Simulation summary

We ran DFT-PBEsol on monoclinic AlCo2AgO4 [#12] and found that its mean distance between the silver site and the 2 closest atoms is 2.082 angstrom.
When Ba2TiSnO6 [Amm2] (-1% uniaxial strain along [001]) is calculated with SevenNet-l3i5+D3(BJ) (machine-learned potential), the ΔE vs. the undeformed cell is 0.840 meV/atom and the longitudinal stress in uniaxial tension (+) or compression (−) is -1.966 GPa.
We ran DFT-PBEsol on Ta2Nb2Mo2C3 [C2/m] (+3% biaxial strain in the (001) plane, other dimensions held) and found that its average nearest-neighbor distance ⟨dNN⟩ is 2.154 angstrom, its minimum first-shell coordination distance d_min of Mo is 2.144 angstrom and its longest Mo bond length in the first coordination shell is 2.164 angstrom.
When cubic lanthanum aluminate (-3% biaxial strain in the (110) plane) is calculated with GW (G0W0@PBEsol), the theoretical band gap is 4.63 eV. Experimentally, unstrained LaAlO3 (R-3c) has a band gap of 5.6 eV (single crystal, optical measurement).
We ran DFT-PBEsol on orthorhombic SnAgCa2 [#38] (+1.2% biaxial strain in the (100) plane) and found that its longest Sn bond length in the first coordination shell is 3.301 angstrom and its out-of-plane strain normal to (100) is -0.684 %.
When orthorhombic AgAu7 [#47] is calculated with PBE+D3(BJ)+SOC, the electronic density of states at the Fermi level N(EF) is 0.313 states/eV per atom.
When cubic strontium titanate [#221] is calculated with MACE-MPA-0 (machine-learned potential), the lowest Γ-point phonon frequency excluding acoustic modes (imaginary reported as negative) is -123.3 cm⁻¹.
When orthorhombic AlGaInSb3 [#44] is calculated with PET-MAD-S 1.6 (machine-learned potential), the ΔEf is -0.23 eV/atom.
When rhombohedral ordered RuSn0.25Si0.75 [#146] (on the lattice of Ru4GeSi3) is calculated with DFT (r2SCAN), the average nearest-neighbor distance ⟨dNN⟩ is 2.410 angstrom and the mean distance between the tin site and the 13 closest atoms is 2.760 angstrom.
When rhombohedral ordered Ge0.25Si0.75 [#160] (-2.4% biaxial strain in the (0001) plane) is calculated with PBE0, the theoretical min. direct gap is 2.812 eV.
We ran DFT (r2SCAN) on trigonal Sn7Si5 [#156] and found that its D(E) averaged from about 0.4 eV below to about 0.4 eV above EF is 0.156 states/eV per atom.
When MgZn5O6 [P3m1] is calculated with MACE-MPA-0 (machine-learned potential), the ΔEf is -1.77 eV/atom.
When an ultrathin sheet of tungsten disulfide (+2% biaxial strain in its plane) is calculated with DFT-PBE, the ΔE vs. the undeformed cell is 11.64 meV/atom and the avg. in-plane σ2D (tension > 0) is 3.272 N/m.
When rhombohedral Ni3SrRb4F12 [#166] is calculated with PBE+U, the largest atomic spin magnetic moment is 1.830 μB.
When rhombohedral ordered Ga0.5Al0.5As0.5Sb0.5 [#160] is calculated with DFT (LDA), the atomic volume is 25.2 Å^3/atom.
When tetragonal lithium indium telluride [#115] is calculated with PET-OMat-S (machine-learned potential) (remark: without LO-TO splitting), the highest-frequency Γ mode without LO–TO splitting is 302 cm⁻¹.